Computed values

MgCu$_2$F$_8$ in I422, #97 / B3PW91 / calculated smallest direct gap: 3.670 eV / median energy of the optical transitions: 6.838 eV
CaB$_2$O$_4$ in I4/m, #87 / r2SCAN0 / calculated smallest direct gap: 8.566 eV
Cs$_2$SrSe$_2$O$_8$ in R$\bar{3}$m, #166 / DD-RSH-CAM / calculated smallest direct gap: 8.844 eV
CsBiSSe in R3m, #160, +0.8% biaxial strain parallel to (0001) / HSE06 hybrid DFT / calculated smallest direct gap: 2.190 eV / hole mass (harmonic mean over directions): 0.840 m_e / energy relative to the unstrained cell: 0.864 meV/atom / mean in-plane stress, positive in tension: 0.530 GPa
Ca$_5$P$_8$ in C2/m, #12 / HSE06 hybrid DFT / calculated smallest direct gap: 1.947 eV / hole mass (harmonic mean over directions): 0.644 m_e
La$_3$Au$_3$AsP$_2$H$_3$ in R3, #146 / HSE06 hybrid DFT / calculated smallest direct gap: 0.813 eV / hole mass (harmonic mean over directions): 0.239 m_e
stannite-type Cu$_2$CdSnS$_4$ / HSE06 hybrid DFT / calculated smallest direct gap: 1.234 eV; vs measured: band gap = 1.37 eV
inverse perovskite Ba$_3$GeO in Pnma, #62, +1.2% shear deformation between [001] and [100] / evGW0@PBEsol / calculated smallest direct gap: 0.440 eV; vs measured: Ba3GeO (Pnma): optical gap = 0.58 eV (at an unstated temperature, by diffuse reflectance, on a polycrystal)
AlAu$_3$O$_6$ in C2/m, #12, +1% strain along the [010] axis, no transverse cell relaxation / HSE06 hybrid DFT / calculated smallest direct gap: 2.672 eV / energy relative to the unstrained cell: 1.082 meV/atom / uniaxial stress, positive in tension: 3.350 GPa
Zn2Hg2SSe3 in P3m1, on the lattice of Cd2Hg2SSe3 / r2SCAN meta-GGA (remark: doubtful: the gap is so narrow that the bands may be crossed or inverted) / calculated smallest direct gap: 0.033 eV
SiSn in P-3m1, -2% uniaxial strain along [11-20] / PBE0 (remark: doubtful) / calculated smallest direct gap: 1.527 eV
SOI$_2$ in P2$_1$/m, #11 / DFT-LDA / calculated smallest direct gap: 1.024 eV